[LDA] tetragonal MnCrV4 (#123), neutral Mn-on-vanadium antisite defect (next to 1 Cr, 4 Mn and 9 V), 24-atom cell, from the pure elements (remark: doubtful: it includes the strain energy of another functional's geometry): energy of formation = 0.19 eV
[HSEsol] tetragonal NiCuSrP2 (#119), (100) surface, 10.0 Å film (remark: doubtful: it includes the strain energy of another functional's geometry): surface energy γ = 1.18 J/m²
[r2SCAN] tetragonal GeO2: average volume per atom = 9.3 Å3/atom; vs experimental value: volume 9.21 Å³/atom (diffraction)
[r2SCAN] Zn2Ti3O8 (C2/m), Sb substituting for Zn, 1 in 4 (remark: doubtful: two programs disagree under PBEsol): net spin magnetisation per cell = 1 μB, largest local magnetic moment (spin contribution) = 0.350 μB
[HSE06] BaCu (R-3m), Sr substituting for Ba, 1 in 14: density of states within about 0.4 eV of the Fermi energy = 0.627 states/eV per atom
[HSE06] rhombohedral PdMnS2 (#166): density of states within about 0.2 eV of the Fermi energy = 0.250 states/eV per atom, electron spin polarization in an energy window around E_F = 95.85 %, largest local magnetic moment (spin contribution) = 3.713 μB
[GAM] α-AlCuBr4 (#112), (101) surface, 5.0 Å film: EA = 3.09 eV
[SevenNet-l3i5 (machine-learned potential)] CaMg5La4 (P4/mmm): bulk elastic modulus = 34 GPa
[r²SCAN+D3(BJ)] monoclinic ordered HfSe1.5Te0.5 (#12), I incorporated on the Te sublattice, 1 in 4: density of states within about 0.4 eV of the Fermi energy = 0.244 states/eV per atom
[HSE03] Hf2Nb7C6 (P1): density of states within about 0.4 eV of the Fermi energy = 0.254 states/eV per atom
[GAM] rhombohedral LaKSSe (#160), (11-20) surface, 10.8 Å film: ionization potential (IP) = 4.26 eV
[PBEsol] rhombohedral ordered Hf0.25Ti0.75S2 (#166): average volume per atom = 19.5 Å3/atom
[r²SCAN+D4] orthorhombic AuF2 (#64), 2D slab, 1 layer: electron work function = 6.53 eV
[PET-OMAD-S (machine-learned potential)] triclinic Cs2PSe5 (#2), neutral Se-site vacancy (site 5 of 5), 32-atom cell, from the pure elements: energy of formation = 0.31 eV
[PBEsol+DMFT] orthorhombic Ni2MgO4 (#63), Sn incorporated on the Ni sublattice, 1 in 12: long-time d-shell moment in the paramagnet (maximum over sites) = 1.507 μB, max. instantaneous d moment = 1.697 μB
[HSE06+D3] triclinic ordered Al0.5In1.5Se5 (#1): density ρ = 4.905 g/cc, average nearest-neighbor distance = 2.450 Å, length of lattice vector a = 4.029 Å, b = 8.038 Å, c = 12.58 Å, average bond length from In to its 4 closest atoms = 2.617 Å
[PBEsol] monoclinic Co3MgO6 (#12): density of states within about 0.4 eV of the Fermi energy = 0.734 states/eV per atom, electron spin polarization in an energy window around E_F = -37.18 %, largest local magnetic moment (spin contribution) = 0.270 μB
[HISS] MgCdSSe (Cm), (010) surface, 4.2 Å film (remark: doubtful: it includes the strain energy of another functional's geometry): surface energy γ = 0.39 J/m²
[PBEsol] rhombohedral Al2Hf2Si2C5 (#160), neutral Al-on-Hf antisite defect (6-fold site), 44-atom cell, from the pure elements: energy of formation = 2.94 eV
[r2SCAN] chalcopyrite InAgTe2: length of lattice vector a = 6.519 Å, c = 12.82 Å; vs experimental value: a = 6.43, c = 12.64 Å (chalcopyrite, polycrystal, X-ray powder diffraction)
[PBEsol] trigonal ZnCu8La3 (#156), neutral La-on-Cu antisite defect (next to 6 Cu and 6 La), 36-atom cell, from the pure elements: energy of formation = 1.52 eV
[EAM (force field)] tetragonal CuNi2Co (#123): frequency of the lowest Γ-point optical mode (negative values denote imaginary frequencies) = 142.0 cm-1
[rev-vdW-DF2] hexagonal AlCu6Mg (#187): density of states within about 0.4 eV of the Fermi energy = 0.289 states/eV per atom
[r²SCAN50] monoclinic Ba6SSe3Te2 (#12), neutral Ba-site vacancy (next to 2 S, 3 Se and 1 Te), 36-atom cell (remark: doubtful): net spin magnetisation per cell = 2 μB
[SevenNet-l3i5 (machine-learned potential)] tetragonal Ni3Pt (#139): formation energy = -0.09 eV/atom
[rVV10] monoclinic TiZr2Se3Te3 (#8): frequency of the lowest Γ-point optical mode (negative values denote imaginary frequencies) = 45.72 cm-1
[SCAN+rVV10] monoclinic Ni3Mg2O8 (#12), S incorporated on the O sublattice (next to 1 Mg and 2 Ni), 1 in 16 (remark: doubtful: it includes the strain energy of another functional's geometry): ΔE_sub = 1.71 eV
[r²SCAN+rVV10] Ca2Ni3CuSi2 (P3m1), neutral Si vacancy (next to 3 Cu and 3 Ni), 32-atom cell: density of states within about 0.4 eV of the Fermi energy = 0.509 states/eV per atom
[PBEsol] tetragonal AgCuMgI4 (#82): average volume per atom = 33.3 Å3/atom
[HSE12+SOC] tetragonal GaNi2Ti (#123), (110) surface, 6.4 Å film: electron work function = 4.48 eV
[r2SCAN] triclinic Sn3TeSeS2 (#2) (remark: doubtful: it includes the strain energy of another functional's geometry): formation energy = -0.34 eV/atom
[HSE06] beta1-Cu3Al (Fm-3m), Ti substituting for Al, 1 in 8 (remark: doubtful: it includes the strain energy of another functional's geometry): ΔE_sub = 1.51 eV